Calculations on a (100) slab of monoclinic Sc2InN3 in C2/m, #12 (9.6 Å thick film) with DFT-PBEsol yield a calculated band gap of 0.25 eV.
With HSE06@PBE, we obtain for a nanosheet of orthorhombic Sb4Se5S in Pmn2_1, #31 (1 ML) a calculated band gap of 1.44 eV.
With HSE06@PBE, we obtain for the (001) surface of rock-salt MgS in Fm-3m (15.7 Å film) a calculated band gap of 3.84 eV.
With DFT-PBE, we obtain for trigonal MgZn5O6 in P31m, #157 a calculated band gap of 1.12 eV.
Calculations on monoclinic InAlPAs in Cm, #8 with HSE06@PBE yield a calculated band gap of 1.97 eV.
Calculations on rock-salt RbBr in Fm-3m with DFT-HSE06 yield a calculated band gap of 5.42 eV. Experimentally, it has an optical gap of 6.6 eV (lowest absorption peak).
With DFT-PBEsol, we obtain for a (001) slab of tetragonal W2Mo in I4/mmm, #139 (18.9 Å thick film) a calculated band gap of 0.00 eV.
With PBE0, we obtain for a sheet of CdMgCl4 in C2/m (3 layers) a calculated band gap of 6.19 eV.
Calculations on monoclinic ZrPdNi2Si4 in Pm, #6 with DFT-PBE yield a calculated band gap of 0.00 eV.
With HSEsol, we obtain for a (111) slab of vacancy-ordered double perovskite rubidium hexachloropalladate(IV) in Fm-3m, #225 (22.8 Å thick film) a calculated band gap of 2.40 eV.
With PBE0@PBE, we obtain for zinc-blende SiGe a calculated band gap of 1.70 eV. Experiment gives Si0.5Ge0.5 (alloy, amorphous) an optical gap of 1.45 eV (film, hydrogenated a-Si,Ge:H, about 50 at.% Ge, glow discharge, Tauc plot).
With DFT-PBE, we obtain for a (11-20) slab of rhombohedral LiMnS2 in R-3m, #166 (5.3 Å thick film) (remark: not the ground state) a calculated band gap of 0.00 eV.
Calculations on a sheet of PdTa2S3Te2Se with DFT-PBE yield a calculated band gap of 0.00 eV.
With HSE06@PBE, we obtain for the (10-10) surface of Mg2SnS3 in P-3m1 (13.1 Å film) a calculated band gap of 1.66 eV.
Calculations on a nanosheet of CrIBr2 with DFT-HSE06 yield a calculated band gap of 2.57 eV.
With SCAN, we obtain for a (100) slab of monoclinic Na3HF2 in C2/m, #12 (10.0 Å thick film) a calculated band gap of 4.15 eV.